We ran PBEsol on AlBP2 (space group P-4m2) (-1% uniaxial strain along [100]) and found that its longitudinal wave speed cL in a polycrystal is 9.067 km/s, its polycrystalline shear wave velocity is 5.314 km/s and its Debye temperature ΘD from the average sound velocity is 702.4 K.

When ordered In0.5Al0.5P (space group P3m1) (-3% (0001) biaxial strain) is calculated with PBEsol, the longitudinal wave speed cL in a polycrystal is 5.983 km/s, the polycrystalline shear wave velocity is 3.083 km/s and the Debye temperature ΘD from the average sound velocity is 368.1 K.

When zinc-blende beryllium telluride is calculated with PBEsol, the longitudinal wave speed cL in a polycrystal is 4.726 km/s, the polycrystalline shear wave velocity is 2.816 km/s and the Debye temperature ΘD from the average sound velocity is 330.8 K.

When rock-salt LaP (space group Fm-3m) is calculated with PET-OMAD-S (machine-learned potential), the longitudinal wave speed cL in a polycrystal is 4.247 km/s, the polycrystalline shear wave velocity is 1.961 km/s and the Debye temperature ΘD from the average sound velocity is 219.4 K.

We ran PBEsol on rock-salt calcium selenide (space group Fm-3m) and found that its longitudinal wave speed cL in a polycrystal is 5.022 km/s, its polycrystalline shear wave velocity is 2.984 km/s and its Debye temperature ΘD from the average sound velocity is 335.3 K.

We ran PBEsol on ZrScRu2 (space group P4/mmm) and found that its longitudinal wave speed cL in a polycrystal is 5.812 km/s, its polycrystalline shear wave velocity is 3.076 km/s and its Debye temperature ΘD from the average sound velocity is 403.5 K.

When zinc-blende InP (space group F-43m) (-1% biaxial strain in the (110) plane) is calculated with PBEsol, the longitudinal wave speed cL in a polycrystal is 4.842 km/s, the polycrystalline shear wave velocity is 2.574 km/s and the Debye temperature ΘD from the average sound velocity is 292.4 K. In the lab, unstrained InP (F-43m) shows a longitudinal speed of sound of 5.16 km/s and a Debye temperature of 321 K. In the lab, unstrained InP (zincblende, F-43m) shows a transverse speed of sound of 3.1 km/s (300 K).

We ran PET-OMAD-S (machine-learned potential) on cubic Laves phase LaIr2 and found that its longitudinal wave speed cL in a polycrystal is 4.002 km/s, its polycrystalline shear wave velocity is 1.889 km/s and its Debye temperature ΘD from the average sound velocity is 238.3 K.

When GaB2N2P (space group I-4m2) (+1.2% (001) biaxial strain) is calculated with PBEsol, the longitudinal wave speed cL in a polycrystal is 9.807 km/s, the polycrystalline shear wave velocity is 6.084 km/s and the Debye temperature ΘD from the average sound velocity is 936.4 K.

When TiSi2C3 (space group I-4m2) (+2% biaxial strain in the (001) plane) is calculated with PBEsol, the longitudinal wave speed cL in a polycrystal is 9.407 km/s, the polycrystalline shear wave velocity is 5.088 km/s and the Debye temperature ΘD from the average sound velocity is 750.4 K.

We ran PBEsol on ordered Sc0.5In0.5N (space group R-3m) (+2.4% (10-10) biaxial strain) and found that its longitudinal wave speed cL in a polycrystal is 6.784 km/s, its polycrystalline shear wave velocity is 3.859 km/s and its Debye temperature ΘD from the average sound velocity is 553.8 K.

We ran PBEsol on PtRhCu2 (space group I-4m2) and found that its longitudinal wave speed cL in a polycrystal is 4.828 km/s, its polycrystalline shear wave velocity is 2.266 km/s and its Debye temperature ΘD from the average sound velocity is 323.2 K.

We ran PBEsol on epsilon-iron monosilicide (P = 16 GPa) and found that its longitudinal wave speed cL in a polycrystal is 8.974 km/s, its polycrystalline shear wave velocity is 5.138 km/s and its Debye temperature ΘD from the average sound velocity is 786.5 K. Experimentally, FeSi (B20, P213) at ambient pressure has a Debye temperature of 680 K (from elastic constants).

When ordered In0.5Al0.5N (space group R3m) (+1.5% (0001) biaxial strain) is calculated with PBEsol, the longitudinal wave speed cL in a polycrystal is 6.797 km/s, the polycrystalline shear wave velocity is 3.730 km/s and the Debye temperature ΘD from the average sound velocity is 523.9 K.

When zinc-blende BeSe (space group F-43m) (at 12 GPa) is calculated with PET-OMAD-S (machine-learned potential), the longitudinal wave speed cL in a polycrystal is 6.413 km/s, the polycrystalline shear wave velocity is 3.461 km/s and the Debye temperature ΘD from the average sound velocity is 467.0 K.

We ran PET-OMat-S (machine-learned potential) on rock-salt tin monophosphide and found that its longitudinal wave speed cL in a polycrystal is 4.611 km/s, its polycrystalline shear wave velocity is 2.689 km/s and its Debye temperature ΘD from the average sound velocity is 317.3 K.

We ran PET-OMAD-S (machine-learned potential) on half-Heusler NbRuSb and found that its longitudinal wave speed cL in a polycrystal is 5.220 km/s, its polycrystalline shear wave velocity is 2.586 km/s and its Debye temperature ΘD from the average sound velocity is 323.2 K.

We ran PBEsol on zinc-blende ZnTe and found that its longitudinal wave speed cL in a polycrystal is 3.814 km/s, its polycrystalline shear wave velocity is 2.054 km/s and its Debye temperature ΘD from the average sound velocity is 224.9 K. In experiments on it, the longitudinal speed of sound is 3.8 km/s (298 K) and the Debye temperature is 215 K (zinc blende, effective value from Lamb-Mössbauer factor, 67Zn Mössbauer recoil-free fraction).

When caesium hafnium iodide (Cs2HfI6) (space group Fm-3m) is calculated with PET-MAD-S 1.6 (machine-learned potential), the longitudinal wave speed cL in a polycrystal is 1.894 km/s, the polycrystalline shear wave velocity is 1.049 km/s and the Debye temperature ΘD from the average sound velocity is 98.07 K.

We ran PBEsol on NbWSi4 (space group Cmmm) and found that its longitudinal wave speed cL in a polycrystal is 7.446 km/s, its polycrystalline shear wave velocity is 4.642 km/s and its Debye temperature ΘD from the average sound velocity is 633.7 K.

We ran PET-OMAD-S (machine-learned potential) on TiPtSi (space group F-43m) and found that its longitudinal wave speed cL in a polycrystal is 5.473 km/s, its polycrystalline shear wave velocity is 2.752 km/s and its Debye temperature ΘD from the average sound velocity is 360.2 K.

We ran PET-OMAD-S (machine-learned potential) on rock-salt yttrium antimonide and found that its longitudinal wave speed cL in a polycrystal is 4.311 km/s, its polycrystalline shear wave velocity is 2.408 km/s and its Debye temperature ΘD from the average sound velocity is 261.1 K.

When B2NP (space group P-4m2) (-0.5% (001) biaxial strain) is calculated with PBEsol, the longitudinal wave speed cL in a polycrystal is 12.75 km/s, the polycrystalline shear wave velocity is 8.120 km/s and the Debye temperature ΘD from the average sound velocity is 1304 K.

When β-lithium nitride (space group P6_3/mmc) ([1-100] axis strained uniaxially by +3%) is calculated with PBEsol, the longitudinal wave speed cL in a polycrystal is 8.339 km/s, the polycrystalline shear wave velocity is 4.995 km/s and the Debye temperature ΘD from the average sound velocity is 804.3 K. Measurements on unstrained Li3N (alpha, hexagonal, P6/mmm) find a Debye temperature of 670 K (single crystal, calorimetric, heat-pulse relaxation calorimetry).